r2SCAN+SOC gives Cs2WSe4 (#62) a r2SCAN gap with the coupling of 1.77 eV. r2SCAN+SOC predicts that Al2Se2S (C2/m) has a r2SCAN gap with the coupling of 2.38 eV. r2SCAN+SOC gives tetragonal tungsten bronze Ba3ZrNb4O15 a r2SCAN gap with the coupling of 2.66 eV. r2SCAN+SOC gives Zr6CI12 (#148) a r2SCAN gap with the coupling of 0.34 eV. r2SCAN+SOC predicts that K2ZrTe3O12 (#166) has a r2SCAN gap with the coupling of 2.54 eV. r2SCAN+SOC gives C15H21Br3 (#146) a r2SCAN gap with the coupling of 3.72 eV. r2SCAN+SOC gives HgCN2 (#14) a r2SCAN gap with the coupling of 2.23 eV. r2SCAN+SOC predicts that NaGeBr3 (#161) has a r2SCAN gap with the coupling of 2.32 eV. r2SCAN+SOC predicts that Cs2Li2TiTe4 (#21) has a r2SCAN gap with the coupling of 1.41 eV. r2SCAN+SOC gives TlPb2LaBr8 (P2/m) a r2SCAN gap with the coupling of 2.49 eV. r2SCAN+SOC gives C12H10CdN2O8 (#13) a r2SCAN gap with the coupling of 2.70 eV. r2SCAN+SOC gives C17H16N2O3 (P-1) a r2SCAN gap with the coupling of 1.17 eV. r2SCAN+SOC predicts that AlSbO4 (Pnc2) has a r2SCAN gap with the coupling of 2.87 eV. r2SCAN+SOC gives LiPbNpO5 (#15) a r2SCAN gap with the coupling of 1.08 eV. r2SCAN+SOC predicts that BiB3S6 (#1) has a r2SCAN gap with the coupling of 0.89 eV. r2SCAN+SOC gives CsCdRhBr6 (#149) a r2SCAN gap with the coupling of 2.00 eV. r2SCAN+SOC predicts that Ba3Y2O5Br2 (#139) has a r2SCAN gap with the coupling of 4.20 eV. r2SCAN+SOC predicts that KSnSb (#186) has a r2SCAN gap with the coupling of 0.50 eV. Measurements on it find an optical gap of 0.54 eV (from a Tauc plot for an indirect gap, at an unstated temperature, by diffuse reflectance). r2SCAN+SOC gives NaAcSe2 (#166) a r2SCAN gap with the coupling of 2.62 eV. r2SCAN+SOC gives CsTlTiCl6 (P312) a r2SCAN gap with the coupling of 2.12 eV. r2SCAN+SOC gives TlIn2PaCl8 (#10) a r2SCAN gap with the coupling of 0.74 eV. r2SCAN+SOC gives RaAl2Si2O8 (#147) a r2SCAN gap with the coupling of 5.32 eV. r2SCAN+SOC predicts that La3ONS2 (#12) has a r2SCAN gap with the coupling of 2.27 eV. r2SCAN+SOC gives La2CuScSe5 (#36) a r2SCAN gap with the coupling of 0.45 eV. r2SCAN+SOC gives Li2CeSe2S (#65) a r2SCAN gap with the coupling of 0.76 eV. r2SCAN+SOC predicts that La3NTe3 (C2/m) has a r2SCAN gap with the coupling of 1.39 eV. r2SCAN+SOC predicts that KIO3 (#146) has a r2SCAN gap with the coupling of 3.15 eV. As measured, KIO3 (P1) has an optical gap of 4.02 eV (single crystal, 298 K, optical absorption edge). r2SCAN+SOC predicts that K3VMo3O13·2H2O (C2/m) has a r2SCAN gap with the coupling of 3.23 eV. r2SCAN+SOC gives C8H12FeK2N12 (#148) a r2SCAN gap with the coupling of 4.52 eV. r2SCAN+SOC predicts that Ca3Ga3TaSi2O14 (#150) has a r2SCAN gap with the coupling of 4.74 eV. r2SCAN+SOC predicts that C2H8CaO6P2 (#15) has a r2SCAN gap with the coupling of 6.26 eV. r2SCAN+SOC gives Hg(NH2)Cl (#51) a r2SCAN gap with the coupling of 2.96 eV.